Crystal, Symmetry, Case, Theory, Remark, top zone-centre optical mode [cm⁻¹], lab value
strontium yttrium tantalate (Sr2YTaO6), I4/m, -, DFT-PBEsol, without LO-TO splitting, 816, -
L12 ScAl3, Pm-3m, at 5 GPa, DFT-PBEsol, without LO-TO splitting, 365, -
α-germanium monotelluride, R3m, (11-20) in-plane biaxial strain of +2%, CHGNet 0.3.0 (machine-learned potential), doubtful; without LO-TO splitting, 66, "unstrained GeTe (rhombohedral ferroelectric, R3m): highest zone-centre phonon = 127 cm⁻¹ (Raman scattering)"
TaTi2W, Fm-3m, -, DFT-PBEsol, without LO-TO splitting, 221, -
Al2NP, Pmc2_1, -, DFT-PBEsol, without LO-TO splitting, 665, -
L10 NiZn, -, -, DFT-PBEsol, without LO-TO splitting, 267, -
monoclinic gallium sesquisulfide, -, -, PET-OMAD-S (machine-learned potential), without LO-TO splitting, 393, "highest zone-centre phonon = 411 cm⁻¹ (powder, infrared spectroscopy)"
CuIrMo2, P4mm, -, PET-OMat-S (machine-learned potential), without LO-TO splitting, 213, -
Al2PtRh, P4/mmm, -, DFT-PBE, without LO-TO splitting, 373, -
Al2As3B, I-4m2, -, DFT-PBEsol, without LO-TO splitting, 582, -
rock-salt HfN, Fm-3m, +1% uniaxial strain along [001], DFT-r2SCAN, without LO-TO splitting, 497, -
hexagonal lanthanum(III) oxide, -, -, DFT-PBEsol, without LO-TO splitting, 439, "highest zone-centre phonon = 408 cm⁻¹ (single crystal, Raman spectroscopy)"
Al2CNNb4, P-3m1, -, DFT-r2SCAN, without LO-TO splitting, 650, -
rock-salt tantalum monocarbide, Fm-3m, "+1% equibiaxial strain in (001), other strain components zero", SevenNet-l3i5 (machine-learned potential), without LO-TO splitting, 497, -
B2 AlIr, Pm-3m, (001) in-plane biaxial strain of -1.5%, DFT-r2SCAN, without LO-TO splitting, 304, -
Al3As2P, I-4m2, -, DFT-PBEsol, without LO-TO splitting, 423, -
YCo2B2, I4/mmm, -, DFT-PBEsol, without LO-TO splitting, 612, -
antifluorite dimagnesium germanide, -, -, PET-OMAD-S (machine-learned potential), without LO-TO splitting, 249, -
InGa2PBi2, I-4m2, -, PET-OMat-S (machine-learned potential), without LO-TO splitting, 263, -
calcium dichloride (CaCl2), Fm-3m, -, PET-OMAD-S (machine-learned potential), without LO-TO splitting, 192, -
zirconium oxide sulfide (ZrOS), P2_13, -, DFT-PBEsol, without LO-TO splitting, 584, -
Al2RuTi, F-43m, -, SevenNet-0 (machine-learned potential), without LO-TO splitting, 299, -
AsMoSi, P4/nmm, -, DFT-PBEsol, without LO-TO splitting, 454, -
AgAl, R-3m, -, PET-OMAD-S (machine-learned potential), without LO-TO splitting, 330, -
YTe, P-6m2, -, DFT-PBEsol, without LO-TO splitting, 184, -
zinc aluminate spinel, Fd-3m, +1.6% strain applied along the [001] axis, DFT-PBEsol, without LO-TO splitting, 749, "unstrained ZnAl2O4 (Fd-3m): highest zone-centre phonon = 758 cm⁻¹ (single crystal, Raman)"
CaAl2Si2-type As2BaCd2, -, -, DFT-PBEsol, without LO-TO splitting, 165, -
ZnO, F-43m, -, DFT-PBEsol, without LO-TO splitting, 385, "ZnO (P63mc): highest zone-centre phonon = 552 cm⁻¹ (the silent B1 mode, at 10 K, by inelastic neutron scattering, on a single crystal)"
Hg2STe, P3m1, -, DFT-PBEsol, without LO-TO splitting, 237, -
B1 scandium monoantimonide, -, at 4.5 GPa, PET-OMAD-S (machine-learned potential), without LO-TO splitting, 238, -
PbF2, Fm-3m, -, PET-OMAD-S (machine-learned potential), without LO-TO splitting, 239, "highest zone-centre phonon = 257 cm⁻¹ (300 K, Raman scattering)"
GeMoTi, P3m1, -, DFT-r2SCAN, without LO-TO splitting, 288, -